Calculated properties

Compound	Space group	Case	Method	Remark	Result	measured
cubic TiPbO3	Pm-3m	at 8 gigapascals	PET-MAD-S 1.6+D3(BJ) (machine-learned potential)	-	volume 11.6 Å³ per atom	TiPbO3 (P4mm) at ambient pressure: volume 12.63 Å³/atom (diffraction)
Sn2CuPt	P-3m1	biaxially strained by +1.6% in the (0001) plane	PBEsol	doubtful	energy relative to the unstrained cell 4.922 meV/atom	-
CSi3	R3m	-	GFN1-xTB (tight binding)	-	lowest optical phonon at the zone centre (negative if imaginary) 133.6 cm⁻¹	-
CaSrSTe	R3m	uniaxial strain ε = -2% along [0001]	MACE-MPA-0 (machine-learned potential)	-	volume 29.9 Å³ per atom	-
MoW	Ama2	-	PBE	-	volume 16.3 Å³ per atom	-
AlCo2Ti	P4/mmm	uniaxial strain ε = -3% along [001]	LDA	-	net moment 0.04 μB per atom	unstrained AlCo2Ti (Fm-3m): saturation moment per atom 0.177 μB (at 4.2 or 5 K)
TaZrN2	P-6m2	on the lattice of HfZrN2	PBE	-	density of states within about 0.2 eV of the Fermi level 0.465 states/eV per atom	-
Nb2TaHfN4	Pmm2	biaxially strained by -1.5% in the (001) plane	LDA	-	longest distance from Nb to its first shell of neighbours 2.202 Å; strain normal to the (001) plane 1.037 %	-
cubic TiBaO3	-	uniaxial strain ε = +1.5% along [110]	vdW-DF-C09	-	hole mass (harmonic mean over directions) 1.121 m_e; energy relative to the unstrained cell 2.694 meV/atom; uniaxial stress, positive in tension 4.479 GPa	-
PbCdSe2	P4mm	at 2 gigapascals	rVV10	-	volume 27.1 Å³ per atom	-
Ru4GeSi3	R3	-	PET-OMAD-S+D3(BJ) (machine-learned potential)	-	shear modulus (Hill average) 97.50 GPa; Young's modulus (Hill average) 253.8 GPa; elastic constant C11 356.9 GPa; elastic constant C12 151.0 GPa; elastic constant C13 133.2 GPa; elastic constant C33 369.1 GPa	-
Li2SiO3	Cmc21	biaxially strained by -3.6% in the (001) plane	rev-vdW-DF2	-	hole mass (harmonic mean over directions) 3.079 m_e; energy relative to the unstrained cell 13.72 meV/atom; mean in-plane stress, positive in tension -6.555 GPa	-
SnSi7C8	Cm	uniaxial strain ε = -4.5% along [001]	PBE0@PBE	-	calculated smallest direct gap 2.957 eV	-
hexagonal ReB2	P63/mmc	-	LAK	-	density of states within about 0.2 eV of the Fermi level 0.200 states/eV per atom	-
Ti8C5	R-3m	biaxially strained by -1.5% in the (0001) plane	PBE	-	volume 12.2 Å³ per atom	-
SiSn	Cm	biaxially strained by +1.5% in the (001) plane	r2SCAN	-	longest distance from Si to its first shell of neighbours 2.628 Å; strain normal to the (001) plane -0.960 %	-
AlMo	Cmmm	-	PBEsol	-	volume 15.0 Å³ per atom	-
Ga2InP2As	Imm2	-	GFN1-xTB (tight binding)	-	volume 23.6 Å³ per atom	-
TiSi2O6	C222	-	mBJ	doubtful	mean electron mass 6.29 electron masses	-
Cr2Hg4As3I3	Pm	ferromagnetic order	LDA	-	net moment 0.66 μB per atom	-
TaNb2VO8	P2/m	uniaxial strain ε = -2% along [100]	PBE	doubtful	density of states within about 0.4 eV of the Fermi level 0.583 states/eV per atom; largest spin moment on one atom 0.149 μB; energy relative to the unstrained cell 1.974 meV/atom	-
SiH	P-3m1	biaxially strained by -2% in the (0001) plane	rev-vdW-DF2	-	volume 15.8 Å³ per atom	unstrained SiH (P-3m1): volume 17.15 Å³/atom (diffraction)
HfSiO4	Cmc21	-	PBE	-	calculated smallest direct gap 4.811 eV	-
Al5InSb6	P31m	ε_biax = +2.4% in the (10-10) plane, all other strains zero	MACE-MPA-0+D3(BJ) (machine-learned potential)	-	energy relative to the unstrained cell 12.89 meV/atom; mean in-plane stress, positive in tension 2.722 GPa	-
Hg2SSe	P-4m2	biaxially strained by +0.5% in the (001) plane	MACE-MPA-0 (machine-learned potential)	-	lowest optical phonon at the zone centre (negative if imaginary) 17.81 cm⁻¹	-
CoAsO3	R3c	-	SevenNet-l3i5 (machine-learned potential)	-	volume 12.6 Å³ per atom	-
RbC8	Fddd	at 16 GPa	LAK	doubtful	density of states within about 0.4 eV of the Fermi level 0.151 states/eV per atom	-
VTi2HfO8	Imm2	-	WC	-	net moment 0.08 μB per atom	-
alpha-BiF3	-	-	PBE	-	density 9.135 g/cm³; mean distance to the nearest neighbour 2.504 Å; lattice constant a 5.783 Å; shortest distance from Bi to another atom 2.504 Å	density 8.3 g/cm³ (cubic, 298 K), a = 5.865 Å (D0_3 (BiF3 type))
Ir6NbGe6	P6/mmm	-	RPBE	doubtful: it includes the strain energy of another functional's geometry	energy of formation -0.07 eV per atom	-
GaZnCuSb2	Pmmm	-	PBEsol	doubtful	density of states at the Fermi level 0.450 states/eV per atom	-
Al4RhCo3	Im-3m	biaxially strained by -2.25% in the (110) plane	PBE	doubtful	energy relative to the unstrained cell 16.23 meV/atom	-